Computed values

With DFT-PBEsol, we obtain for CrPtO2 (C2/m) (+2% biaxial strain in the (010) plane, other dimensions held) (remark: doubtful: the result may have an error that comes from the set-up or the analysis) a highest spin magnetic moment among all atomic sites of 2.206 Bohr magnetons.
With DFT-PBEsol, we obtain for SrCaTi$_{2}$O$_{6}$ (I$\bar{4}$2m) (-3.6% (001) biaxial strain) (remark: doubtful) an electron band mass of 0.95 m_e.
Calculations on Ga3N2As (P3m1) (+0.5% biaxial strain in the (0001) plane) with MS2 yield a density of electronic states g(E) within roughly 0.2 eV on either side of the Fermi level of 0.097 states/eV per atom.
Calculations on YNiC$_{2}$ (Amm2) (-2% (001) biaxial strain) with PET-OMAD-S (machine-learned potential) yield a strain energy of 8.205 meV/atom and an average in-plane stress (tensile positive) of -5.631 GPa.
Calculations on La2ScAlO6 (Fm-3m) with SCAN (remark: doubtful) yield a hole effective mass (harmonic mean over directions) of 1.007 m_e.
Calculations on GaAlP$_{2}$ (P$\bar{4}$m2) (-1% (001) biaxial strain) with PET-OMAD-S (machine-learned potential) yield a strain energy of 1.518 meV/atom and an average in-plane stress (tensile positive) of -1.211 GPa.
Calculations on PbSi$_{5}$N$_{8}$ (R$\bar{3}$m) with PET-OMat-S (machine-learned potential) yield a cell volume per atom of 9.6 Å³/atom.
With DFT (LDA), we obtain for SnSi$_{7}$Ge$_{8}$ (Cm) (-1.2% (100) biaxial strain) a calculated E$_{gap}$ of 0.29 eV.
Calculations on Pb2FeTaO6 (P4/mmm) with PET-OMat-S (machine-learned potential) yield an incompressibility of 160 GPa.
When CoSi2 (Fm-3m) is measured, the volume is 12.87 Å³/atom (diffraction). With RPBE, we obtain for fluorite-type CoSi$_{2}$ (Fm$\bar{3}$m) a cell volume per atom of 13.1 Å³/atom.
Calculations on Li$_{8}$PbO$_{6}$ (R$\bar{3}$) ([0001] axis strained uniaxially by -0.8%) with PBE0@PBE yield a calculated lowest direct bandgap of 4.949 eV.
With DFT-PBEsol, we obtain for HfMoCo$_{4}$ (F$\bar{4}$3m) (constrained to the TiMoCo$_{4}$ lattice) an average distance from each atom to its closest neighbor of 2.439 Å and a mean Hf-site bond distance (CN = 16) of 2.738 Å.
Calculations on cubic K$_{2}$ReBr$_{6}$ with AM05 (remark: not the ground state) yield a highest spin magnetic moment among all atomic sites of 1.892 Bohr magnetons.
Calculations on BaPbZr$_{2}$O$_{6}$ (I$\bar{4}$2m) with RPBE yield a hole effective mass (harmonic mean over directions) of 1.246 m_e.
In experiments on unstrained Sb2SeTe2 (R-3m), the volume is 30.32 Å³/atom (302 K, diffraction). With MACE-MPA-0+D3(BJ) (machine-learned potential), we obtain for tetradymite-type Sb2SeTe2 (R-3m) (+2% biaxial strain in the (0001) plane) a cell volume per atom of 30.1 Å³/atom.
Calculations on HfTi$_{2}$V$_{2}$N$_{5}$ (Immm) (applied [100]–[001] shear of +3%) with DFT-PBEsol yield a calculated E$_{gap}$ of 0.00 eV.
With PET-OMAD-S (machine-learned potential), we obtain for KSrBr$_{3}$ (P4/mbm) (constrained to the KSrCl$_{3}$ lattice) an incompressibility of 39 GPa.
With DFT (r2SCAN), we obtain for Ti5CN4 (C2/m) (+2.25% shear strain between [001] and [010]) a density of electronic states g(E) within roughly 0.2 eV on either side of the Fermi level of 0.348 states/eV per atom, a strain energy of 3.283 meV/atom and a shear stress of 4.862 GPa.
Calculations on SnZrGe$_{2}$O$_{8}$ (Pmm2) with PBE+D3(BJ) yield a cell volume per atom of 11.0 Å³/atom.
Calculations on HfTi$_{2}$Nb$_{2}$N$_{5}$ (R3m) with MACE-MPA-0 (machine-learned potential) yield a formation energy of -1.46 eV per atom.
Calculations on Zr$_{3}$Al$_{3}$C$_{5}$ (P6$_{3}$/mmc) with MS2 yield a density of electronic states g(E) within roughly 0.4 eV on either side of the Fermi level of 0.087 states/eV per atom.
Calculations on CuCo$_{2}$BiO$_{4}$ (C2/m) (at a pressure of 20 GPa) with DFT-PBEsol yield a cell volume per atom of 10.2 Å³/atom.
When InGaS3 (P61) is measured, the band gap is 2.73 eV (imaging spectroscopic ellipsometry). With DFT-PBEsol, we obtain for InGaS3 (R3c) a calculated E$_{gap}$ of 0.35 eV.
Calculations on FeCoNi (I4mm) with DFT-PBEsol yield a cell parameter a of 2.840 Å, a length of lattice vector c of 8.070 Å, a ρ of 8.853 g cm⁻³ and an average distance from each atom to its closest neighbor of 2.389 Å.